Calculated properties

| compound | symmetry | method | remark | result | experiment |
|---|---|---|---|---|---|
| Zr9Ni11 | I4/m, no. 87 | r²SCAN | - | crystal density 7.68 g/cm³; energy relative to the most stable decomposition products 89 meV per atom; crystal binding energy relative to isolated atoms 5.48 eV per atom; total density of states (TDOS) at EF 0.58 per eV per atom | - |
| NiV(OH)6 | R3, no. 146 | r2SCAN+U+rVV10 | - | formation energy from the elements -1.38 eV per atom | - |
| Mn4NF5 | P1, no. 1 | r2SCAN+U | - | formation energy from the elements -2.16 eV per atom | - |
| BaB2O3F2 | P21 | r²SCAN | - | formation energy from the elements -3.20 eV per atom | - |
| Cd2P2Se6 | R-3 | r2SCAN+rVV10 | - | crystal density 5.08 g/cm³; energy relative to the most stable decomposition products -85 meV per atom; crystal binding energy relative to isolated atoms 3.00 eV per atom | density = 5.03 g/cm³ (rhombohedral, experimental) |
| MnCuAs | Amm2 | r²SCAN | the magnetic order is undecided | maximum local magnetic moment 4.02 μ_B; μ_0M_s 0.39 T; abs(P(EF)) 68 %; energy by which FM order is favored over the best competing order -185 meV per magnetic atom | MnCuAs (Pnma): ordered moment = 4.3 μB (for Mn, give or take 0.2, at 6 K, by neutron diffraction, on a single crystal of Cu₀.₉₈Mn₀.₉₆As) |
| PbF2 | P-62c, no. 190 | r2SCAN+rVV10 | - | net magnetic moment μ 0.00 μ_B/atom | - |
| SrSn2Cl6 | Amm2, no. 38 | r2SCAN+rVV10 | - | crystal density 3.85 g/cm³; crystal binding energy relative to isolated atoms 3.64 eV per atom | - |